Simulation summary

## ZnMgSe2 [R-3m, rhombohedral], under biaxial strain of -1% in the (0001) plane
PBEsol results
calculated band gap: 0.24 eV

## Mo2TaB6 [R-3m, rhombohedral]
PBE results
calculated band gap: 0.00 eV

## beryllium [P63/mmc, hexagonal], under 6 GPa pressure
PET-OMAD-S (machine-learned potential) results
shear modulus (Hill average): 147.4 GPa
Young's modulus (Hill average): 328.0 GPa
elastic constant C11: 321.2 GPa
elastic constant C12: 57.51 GPa
elastic constant C13: 39.15 GPa
elastic constant C33: 356.5 GPa
experiment: Be (P63/mmc) at ambient pressure: shear modulus = 150 GPa (polycrystal), Young's modulus = 293 GPa (polycrystal, commercial sheet), C11 = 292.3 GPa (single crystal, 298 K, adiabatic), C12 = 26.7 GPa (single crystal, 298 K, adiabatic), C13 = 14 GPa (single crystal, 300 K); Be (hcp, P63/mmc) at ambient pressure: C33 = 336.4 GPa (single crystal)

## HfTaC2 [P-3m1, trigonal]
LDA results
volume: 11.9 Å³ per atom

## AlMg [Fd-3m, cubic], at the lattice parameters of LiAl
PBEsol results
lowest optical phonon at the zone centre (negative if imaginary): 243.6 cm⁻¹

## α-aluminium, under 9 GPa pressure
PBEsol results
density of states within about 0.2 eV of the Fermi level: 0.364 states/eV per atom
mean Fermi velocity: 14.62 10⁵ m/s
Drude plasma energy (mean over directions): 12.34 eV
resistivity times mean free path, ρλ (mean over directions): 5.129 10⁻¹⁶ Ω m²
experiment: Al (Fm-3m) at ambient pressure: plasma energy = 14.76 eV (Drude fit to measurements, epsilon infinity taken as 1), product of resistivity and mean free path = 7.6 10⁻¹⁶ Ω m² (single crystal, by Fuchs' model, residual resistivity against thickness)

## ZnCdS2 [P-4m2, tetragonal]
PBEsol+D3(BJ)+SOC results
mean electron mass: 0.14 electron masses

## AlGaP2 [P3m1, trigonal]
PBEsol results
density: 3.245 g/cm³
mean distance to the nearest neighbour: 2.360 Å
lattice constant a: 3.847 Å
lattice constant c: 6.333 Å
mean distance from the P site to its 4 nearest neighbours: 2.362 Å

## Ga2AgTi [I-4m2, tetragonal]
PBEsol results
resistivity times mean free path, ρλ (mean over directions): 10.19 10⁻¹⁶ Ω m²
resistivity times mean free path, ρλ (in the basal plane): 12.42 10⁻¹⁶ Ω m²
resistivity times mean free path, ρλ (along c): 7.499 10⁻¹⁶ Ω m²
Poisson's ratio (Hill average): 0.323
longitudinal speed of sound in a polycrystal: 4.763 km/s
transverse speed of sound in a polycrystal: 2.437 km/s

## vacancy-ordered double perovskite Rb2PtCl6 [Fm-3m]
LDA+U results
calculated smallest direct gap: 1.676 eV

## γ-zirconium monohydride [P42/mmc, tetragonal]
r2SCAN results
resistivity times mean free path, ρλ (in the basal plane): 20.74 10⁻¹⁶ Ω m²
resistivity times mean free path, ρλ (along c): 8.749 10⁻¹⁶ Ω m²

## LiNa7S4 [P-43m, cubic]
PET-OMAD-S (machine-learned potential) results
shear modulus (Hill average): 15.73 GPa
Young's modulus (Hill average): 40.27 GPa
highest zone-centre vibration of the computed cell: 277.0 cm⁻¹
energy of mixing from Li2S and Na2S in the Fm-3m structure: 23.02 meV/atom
Poisson's ratio (Hill average): 0.280
longitudinal speed of sound in a polycrystal: 5.266 km/s

## Cd4TeS3 [P-43m, cubic]
PET-OMAD-S (machine-learned potential) results
shear modulus (Hill average): 15.82 GPa
Young's modulus (Hill average): 43.16 GPa
highest zone-centre vibration of the computed cell: 264.4 cm⁻¹
energy of mixing from CdTe and CdS in the F-43m structure: 28.91 meV/atom
Poisson's ratio (Hill average): 0.364
longitudinal speed of sound in a polycrystal: 3.778 km/s

## rock-salt sodium fluoride, uniaxial [111] strain of -1%
HSE06@PBE results
calculated smallest direct gap: 8.455 eV
experiment: unstrained NaF (Fm-3m): band gap = 11.5 eV

## B2 AgSc [Pm-3m, cubic], uniaxial [001] strain of +2%
PBE results
volume: 20.4 Å³ per atom
experiment: unstrained AgSc (Pm-3m): volume = 19.86 Å³/atom (diffraction)

## WVHfC2 [R3m, rhombohedral]
PBE+rVV10L results
density of states within about 0.2 eV of the Fermi level: 0.328 states/eV per atom